DFT results

GaScCO (space group P63mc), lattice fixed to that of ScAlCO; HSE06 hybrid DFT; computed band-gap energy: 2.2 eV
CaSeO4 (space group Pmn21); CAM-B3LYP; computed band-gap energy: 9.1 eV
Al7NP6 (space group I-4m2); r2SCAN meta-GGA; computed band-gap energy: 1.8 eV
GaMoNbSc (space group P4mm), -0.5% (110) biaxial strain; r2SCAN meta-GGA; computed band-gap energy: 0.0 eV
ordered Mg0.25Zn0.75Se0.5Te0.5 (space group P3m1), -3.6% biaxial strain in (0001), no Poisson relaxation; HSE06 hybrid DFT; computed band-gap energy: 1.7 eV
RhSi2 (space group Fm-3m); HISS; computed band-gap energy: 0.0 eV
CdAg2SiSeTe3 (space group Cm); HSE06 hybrid DFT; computed band-gap energy: 1.1 eV
Sr4GeTe5 (space group I4/mmm); evGW0@r²SCAN; computed band-gap energy: 1.6 eV
ordered Mg0.6Hg0.4Te (space group R3m), under 4 GPa; HSEsol; computed band-gap energy: 1.4 eV
GaB4AsP3Sb (space group P1); HSE06 hybrid DFT; computed band-gap energy: 1.6 eV
α-PtO2 (space group P63mc), +2% biaxial strain in (0001), no Poisson relaxation; HLE16; computed band-gap energy: 1.3 eV [measured: PtO2 (P-3m1): band gap 1.8 eV (nanostructure, quoted from Jin et al.)]
TiGeO4 (space group I-4m2); HSE06 hybrid DFT; computed band-gap energy: 4.0 eV
AuCuTlRbI4 (space group C2); GW (G₀W₀@r²SCAN); computed band-gap energy: 3.8 eV
Al2CdO4 (space group P-42m), lattice fixed to that of CdGa2O4; HSEsol; computed band-gap energy: 3.6 eV
ZrV2S4Se2 (space group P-3m1), -2.25% biaxial strain in the (0001) plane; HISS; computed band-gap energy: 0.0 eV
Ga3AlB3N7 (space group R3m); DD-RSH-CAM (remark: doubtful: the k-mesh, or the interpolation on it, may be too coarse); computed band-gap energy: 5.5 eV
HfLi2Sr2Se5 (space group C2/m); HSE06 hybrid DFT; computed band-gap energy: 1.5 eV
ZnCdMgO3 (space group P3m1), -1.5% uniaxial deformation along [1-100]; r²SCAN-L; computed band-gap energy: 0.7 eV
MoTiSi4 (space group F222); HSE12s; computed band-gap energy: 0.0 eV
Mg2CaSe3 (space group Immm), lattice fixed to that of CaMg2S3; HSE06 hybrid DFT; computed band-gap energy: 3.3 eV
Sr2Ca2SbBiO (space group I4mm), uniaxial ε_[001] = +2%, ε⊥ = 0; HSE06 hybrid DFT; computed band-gap energy: 1.5 eV
SnLu2CaO6 (space group R3); HSE06 hybrid DFT; computed band-gap energy: 5.1 eV
Fe2BaSbAs (space group I4mm), lattice fixed to that of BaMn2SbAs; DFT-LDA; computed band-gap energy: 0.0 eV
NaO (space group P63/mmc), under 3 GPa; HSE06 hybrid DFT; computed band-gap energy: 4.1 eV
Rh9Ta2Zr (space group P-3m1), uniaxial ε_[11-20] = +2%, ε⊥ = 0; DFT (PBEsol); computed band-gap energy: 0.0 eV
Ni4PdMn (space group F-43m); HSE06 hybrid DFT; computed band-gap energy: 0.0 eV
SnSi3 (space group R-3m), on the lattice of GeSi3; HSE06 hybrid DFT (remark: doubtful); computed band-gap energy: 0.3 eV
In2Al3P5 (space group Imm2); HISS; computed band-gap energy: 2.5 eV
In5N2As3 (space group R3m), under 3 GPa; r2SCAN meta-GGA; computed band-gap energy: 0.0 eV
SnSr2O4 (space group Pbam); HSE06 hybrid DFT; computed band-gap energy: 4.1 eV [measured: SnSr2O4 (Cmce): optical gap 4.6 eV (roughly, at an unstated temperature, by optical absorption)]
IrPt3 (space group I4/mmm); DFT-LDA; computed band-gap energy: 0.0 eV
ordered Rb0.75K0.25I (space group Cmmm); SCAN+rVV10; computed band-gap energy: 4.4 eV